Crystal; Symmetry; Case; Functional; Remark; Result; experiment
2H-SnS2; P-3m1, No. 164; two-dimensional (2D) nanosheet, 3 layers; PBE+D3(BJ); -; cleavage energy 0.3 J/m^2; -
InGaPAs (11-20); P3m1, No. 156; 6.2 Å film; r2SCAN+D3(BJ); -; computed direct gap E_g,dir 1.704 eV; -
In2AlSb2As; P3m1, No. 156; neutral vacancy on the Sb sublattice (next to 4 In), 24-atom cell; PBE0; doubtful; "net spin magnetisation per cell 0.500 μ_B; largest local spin magnetic moment μ_spin 0.052 μ_B"; -
MgTe; Fm-3m; (001) surface, 17.9 Å film; HSEsol; -; computed direct gap E_g,dir 1.424 eV; bulk MgTe (F-43m): band gap = 3.6 eV
InGa3O6; R3, No. 146; -; DFT-PBEsol; -; E_f -1.8 eV/atom; -
HfTaNbC3 (010); Imm2, No. 44; 6.7 Å film; PET-OMat-S (machine-learned potential); -; E_surf 1.4 J/m^2; -
W3MoS8; P-6m2, No. 187; substitutional Ta on the W site (site 1 of 2), 16.7% Ta; DFT (LDA); doubtful; "net spin magnetisation per cell 0.000 μ_B; largest local spin magnetic moment μ_spin 0.000 μ_B"; -
Hf5Nb3N8; P2/m; neutral Nb-on-Hf antisite (site 2 of 3), 32-atom cell, from the pure elements; revPBE; doubtful: it includes the strain energy of another functional's geometry; formation enthalpy 1.2 eV; -
tetragonal WSi2 (110); I4/mmm, No. 139; 11.3 Å film; DFT-PBEsol; -; workfunction 4.4 eV; WSi2 (I4/mmm): work function = 4.62 eV
ZrSiN2O; Cm; -; DFT-PBEsol; -; "D_calc 3.813 g cm⁻³; average distance from each atom to its closest neighbor 1.778 Å; lattice constant a 5.493 Å; length of lattice vector b 9.833 Å; c-axis lattice parameter 5.343 Å; ∠(a, c) of the conventional cell 99.58 °"; -
Na3AsSe4; P-421c, No. 114; -; DFT-PBE; -; V/N 26 A^3/atom; -
GaAlAsSb; R3m; under +0.8% of biaxial strain in the (0001) plane (on the ordered crystal's own axes); DFT-PBEsol; -; "computed gap between the highest occupied and lowest unoccupied levels 0.175 eV; computed max. energy gap near E_F 0.293 eV"; -